Calculations on La4Rh4PbSi3 [I4mm] with PET-MAD-S 1.6 (machine-learned potential) yield a volume of 22.6 Å³ per atom. With PET-OMat-S (machine-learned potential), we obtain for AlBSb2 [#115] a volume of 24.0 Å³ per atom. With HSE06 hybrid DFT, we obtain for Mg6NPBi2 [#225] a volume of 19.9 Å³ per atom. In experiments on Sc2O2S (P63/mmc), the volume is 13.43 Å³/atom (diffraction). Calculations on scandium oxysulfide [#194] with DFT (PBEsol) yield a volume of 13.3 Å³ per atom.